{"formula": "ordered Zr₀.₅Ti₀.₅O₂", "sg": "C2/m, No. 12", "xc": "HSE06", "calculated smallest direct gap [eV]": 4.616, "measured": "Zr0.5Ti0.5O2 (alloy, Pbcn): band gap 3.65 eV (diffuse reflectance at room temperature)"}
{"formula": "rocksalt yttrium arsenide", "xc": "PBE", "volume [Å³/atom]": 24.7, "measured": "volume 24.21 Å³/atom (diffraction)"}
{"formula": "RuCoSi₂", "sg": "P4/mmm, No. 123", "case": "(001) plane strained biaxially by +3%, remaining dimensions unchanged", "xc": "PBEsol", "density of states within about 0.2 eV of the Fermi level [states/eV per atom]": 0.488, "energy relative to the unstrained cell [meV/atom]": 35.25, "mean in-plane stress, positive in tension [GPa]": 15.43}
{"formula": "Ge₂TiO₆", "sg": "I4/mmm, No. 139", "xc": "MACE-MPA-0 (machine-learned potential)", "remark": "without LO-TO splitting", "highest zone-center phonon [cm-1]": 625}
{"formula": "Mn6AlGaC2", "sg": "Fm-3m", "case": "spins alternating (111) planes", "xc": "PBE", "magnetic moment [μB/atom]": 0.00}
{"formula": "GeSiN2O", "sg": "Cm", "case": "-2.25% biaxial strain in the (001) plane", "xc": "CHGNet 0.3.0 (machine-learned potential)", "energy relative to the unstrained cell [meV/atom]": 7.524, "mean in-plane stress, positive in tension [GPa]": -3.921}
{"formula": "MnFePtNi", "sg": "Pmmm, No. 47", "xc": "PET-OMat-S (machine-learned potential)", "formation energy [eV/atom]": -0.17}
{"formula": "cadmium selenite", "sg": "Pnma, No. 62", "case": "+2.4% equibiaxial strain in (010)", "xc": "rSCAN", "calculated band gap [eV]": 3.74}
{"formula": "Fe₅CoB₆", "sg": "Amm2, No. 38", "case": "+2.4% equibiaxial strain in (100)", "xc": "WC", "magnetic moment [μB/atom]": 0.65}
{"formula": "Mg₂Cd₄Se₃Te₃", "sg": "P3m1, No. 156", "xc": "PBEsol", "hole mass (harmonic mean over directions) [m_e]": 0.249}
{"formula": "ZrNbTi2O8", "sg": "C222", "case": "+2.4% biaxial strain in the (010) plane", "xc": "PBE", "lattice constant a [Å]": 5.684, "lattice constant b [Å]": 9.718, "lattice constant c [Å]": 5.681, "density [g/cm³]": 4.317, "mean distance to the nearest neighbour [Å]": 2.015, "shortest distance from Zr to its first shell of neighbours [Å]": 2.101}
{"formula": "Al₆N₅Sb", "sg": "Cm, No. 8", "xc": "PBE", "volume [Å³/atom]": 13.1}
{"formula": "rutile ZnF2", "sg": "P42/mnm", "xc": "LDA (VWN)", "remark": "doubtful", "hole mass (harmonic mean over directions) [m_e]": 3.150}
{"formula": "HgZn₂O₃", "sg": "R3, No. 146", "case": "(0001) plane strained biaxially by +3.6%, remaining dimensions unchanged", "xc": "PBEsol", "mean distance to the nearest neighbour [Å]": 2.050, "shortest distance from Hg to its first shell of neighbours [Å]": 2.244, "longest distance from Hg to its first shell of neighbours [Å]": 2.322}
{"formula": "CsScPBr", "sg": "R3m, No. 160", "xc": "MACE-MPA-0 (machine-learned potential)", "remark": "without LO-TO splitting", "highest zone-center phonon [cm-1]": 265}
{"formula": "CsKTeCl₆", "sg": "F4̄3m, No. 216", "case": "+3% equibiaxial strain in (111)", "xc": "PET-MAD-S 1.6 (machine-learned potential)", "energy relative to the unstrained cell [meV/atom]": 3.830, "mean in-plane stress, positive in tension [GPa]": 0.604}